When Cu3FeMg7Rh3 in P63/mmc is calculated with PBE, the volume is 16.7 Å3/atom.
We ran HSE06@PBE on OZn and found that its calculated energy band gap is 2.56 eV. Experiment gives it a band gap of 3.3 eV (adamantine, 300 K).
When alpha-ThSi2-type Si2Sr (ε_[001] = +2.4%, uniaxial) is calculated with MS2, the density of states within about 0.2 eV of the Fermi energy is 0.279 states/eV per atom.
We ran rev-vdW-DF2 on Mn2PI in P3m1 (remark: not the ground state) and found that its formation energy from the elements is 0.13 eV per atom.
When BN2Sb in P-6m2 is calculated with r2SCAN+rVV10, the density of states within about 0.2 eV of the Fermi energy is 0.394 states/eV per atom and the mean magnitude of the group velocity on the Fermi surface is 3.768 10⁵ m/s.
We ran PBE on ordered Si0.5Ge0.5 in I-4m2 and found that its volume is 17.3 Å3/atom.
When Pb2ZrHfO6 in Pmm2 (+1.6% uniaxial strain along [001], other dimensions held) is calculated with PBE, the mean nearest-neighbour (NN) spacing is 2.147 angstrom, the shortest O nearest-neighbour distance is 1.979 angstrom and the longest O–neighbour distance in the first coordination sphere is 2.119 angstrom.
When WZ InP (ε_[1-100] = +0.8%, uniaxial) is calculated with GW (G₀W₀@PBEsol), the calculated minimum direct band gap is 1.166 eV. In the lab, InP (P63mc) shows a band gap of 1.42 eV (nanostructure, 300 K, photoluminescence).
When ordered Ca0.5Sr0.5TiO3 in P4mm is calculated with r2SCAN, the formation energy from the elements is -3.42 eV per atom.
When Hf2O6PbSr in P4/mmm is calculated with PBEsol (remark: doubtful), the hole eff. mass (directional harmonic avg.) is 1.502 m_e.
We ran PET-OMat-S (machine-learned potential) on Cl6Cs2InLi in P4/mmm and found that its formation energy from the elements is -1.76 eV per atom.
We ran rSCAN on CN3Zr4 in Pm-3m (-4.5% biaxial strain in (001), no Poisson relaxation) and found that its density of states within about 0.2 eV of the Fermi energy is 0.251 states/eV per atom.
When an atomically thin sheet of GaTe is calculated with r2SCAN, the electron affinity is 3.70 eV.
When Sc2InAlO6 in R3 is calculated with HSE06, the calculated minimum direct band gap is 5.648 eV.
We ran HSE06 on Na3Sb in P63/mmc (with the lattice vectors of Na3As) and found that its calculated energy band gap is 1.55 eV. In experiments on Na3Sb (hexagonal, P63/mmc), the band gap is 1.1 eV (n-type photocathode).
When AgCu3Ti2 in P3m1 is calculated with EAM (force field), the bulk modulus K is 106 GPa.
We ran PBEsol on Al4OsRu in C2/m (strained +3.6% in shear between [010] and [100]) and found that its elastic strain energy is 10.05 meV per atom and its tangential stress is 6.496 GPa.
When beta-BrHfN is calculated with PBE+D3(BJ), the volume is 18.2 Å3/atom. In experiments on BrHfN (Pmmn), the volume is 21.12 Å³/atom (diffraction).
When In3P2As in Imm2 is calculated with r2SCAN, the bulk modulus K is 64 GPa.
We ran WC on O4Rb4Sn in P-1 (ε_[100] = +3%, uniaxial) (remark: doubtful) and found that its hole eff. mass (directional harmonic avg.) is 2.696 m_e.
When GeHg2 in Fm-3m is calculated with PBEsol, the formation energy from the elements is 0.16 eV per atom.
We ran PBE on an atomically thin sheet of Bi2PbTe4 and found that its electron affinity is 4.45 eV.
We ran vdW-DF-cx on MgCd2S2Se in P3m1 and found that its formation energy from the elements is -0.91 eV per atom.
When CaFe2Se4 in I41/amd is calculated with PBE, the density of states within about 0.4 eV of the Fermi energy is 0.818 states/eV per atom and the highest spin moment of any atom is 1.532 μB.